Crystal & Symmetry & System & Method & Remark & Calculated max. energy gap near E_F [eV] & Calculated gap between the highest occupied and lowest unoccupied levels [eV] & experiment \\
\hline
MgCdTe2 & R3m & - & HSE06@PBE & - & 2.005 & 2.005 & - \\
GeSi₂ & P3̄m1 & - & HSEsol & - & 1.134 & 1.134 & - \\
ordered Mg₀.₂Zn₀.₈O & R3m & neutral oxygen vacancy (V_{O}) (site 3 of 5), 30-atom simulation cell & HSE06@PBE & - & 2.196 & 2.196 & Mg0.2Zn0.8O (wurtzite, P63mc): band gap 3.58 eV (film, 300 K, UV-Vis transmittance and reflectance) \\
ordered Mg₀.₂₅Cd₀.₅Zn₀.₂₅O & Pm & neutral zinc antisite on the cadmium site (Zn_{Cd}) (site 2 of 2), 32-atom simulation cell & r²SCAN & - & 1.043 & 1.043 & - \\
Al₂YSc₃N₆ & C2 & - & optB88-vdW & - & 0.996 & 0.996 & - \\
α-LiH₂N & I4̄ & - & HSE03 & - & 4.649 & 4.649 & - \\
ordered Si₀.₅Ge₀.₅ & P3m1 & - & GFN1-xTB (tight binding) & - & 0.246 & 0.246 & Si0.5Ge0.5 (alloy, amorphous): optical gap 1.45 eV (film, hydrogenated a-Si,Ge:H, about 50 at.% Ge, glow discharge, Tauc plot) \\
TiZrMgO₅ & Amm2 & - & PBE0 & - & 5.430 & 5.430 & - \\
ordered BaZr₀.₅Ti₀.₅O₃ & Fm3̄m & neutral barium vacancy (V_{Ba}), 40-atom simulation cell & GGA-PBEsol & doubtful: the moment doesn't fit the electron count, so bands are partly filled on this k-mesh & 2.509 & 0.000 & undoped BaZr0.5Ti0.5O3 (alloy, Pm-3m): band gap 3.3 eV (diffuse reflectance) \\
ordered Sn₀.₂₅Ge₀.₅Si₀.₂₅O₂ & C2/m & chlorine dopant on an oxygen site (Cl_{O}) (next to 2 Ge and 1 Si), doped with 12.5% chlorine & LDA & - & 0.666 & 0.000 & - \\
ordered Ga₁.₅Al₀.₅O₃ & R3 & tin dopant on a gallium site (Sn_{Ga}) (site 1 of 3), 1 of 12 replaced & GGA-PBEsol & - & 2.855 & 0.000 & Ga1.5Al0.5O3 (alloy, monoclinic beta, C2/m): band gap 5.15 eV (film, XPS energy loss onset) \\
ordered Ta₁.₅Nb₀.₅O₅ & Amm2 & - & GGA-PBEsol & - & 2.665 & 2.665 & - \\